Calculated properties

| Compound | Symmetry | Case | Method | Formation energy [eV/atom] | experiment |
|---|---|---|---|---|---|
| Y2Be2SiO7 | P21 | - | LDA | -3.48 | - |
| NaHgF3 | Pnma | - | r²SCAN | -2.11 | - |
| BaPd3Ga2 | P6/mmm | - | r²SCAN | -0.77 | - |
| double perovskite Ba2MgMoO6 | - | - | r2SCAN+rVV10 | -2.96 | - |
| BaPtP | P213 | - | r²SCAN | -1.26 | - |
| Nd2Te5 | Cmcm | - | r2SCAN+rVV10 | -1.31 | - |
| ZrTiAs | P4/nmm | - | PBE | -0.99 | - |
| Os2AuAl3 | P4/mmm | - | r²SCAN | -0.48 | - |
| CuZn2AlS4 | Pnma | - | r2SCAN+rVV10 | -0.94 | - |
| La2PdAg | Amm2 | - | PBEsol | -0.48 | - |
| Cr5Ge3 | I4/mcm | spin-unpolarized | r²SCAN | 0.21 | - |
| Ru3Ir5P4 | P-43m | - | r²SCAN | -0.45 | - |
| La4C2Cl5 | Immm | - | r2SCAN+rVV10 | -2.03 | - |
| Ag2ZnI4 | I-4 | - | r²SCAN | -0.48 | - |
| CsLiCdS2 | I-4m2 | - | r2SCAN+rVV10 | -1.28 | - |
| Ba2H3(BH4) | P3m1 | - | r²SCAN | -0.57 | - |
| LaPdGe3 | I4mm | - | r²SCAN | -0.71 | - |
| Sm2O2(SO4) | C2/c | - | r²SCAN | -2.94 | - |
| BaSrCaF6 | P3m1 | - | r²SCAN | -4.18 | - |
| BaLa2Cu2O6 | I4/mmm | - | r²SCAN | -2.49 | - |
| TlZr2BI2 | P-3m1 | - | r²SCAN | -0.76 | - |
| BaAuH | P63/mmc | - | r2SCAN+rVV10 | -0.57 | - |
| CsInBr2 | Cmcm | - | r2SCAN+rVV10 | -1.31 | - |
| PdGa | P213 | - | r²SCAN | -0.65 | formation enthalpy -143 kJ/mol (give or take 0.024, by high-temperature direct synthesis calorimetry) |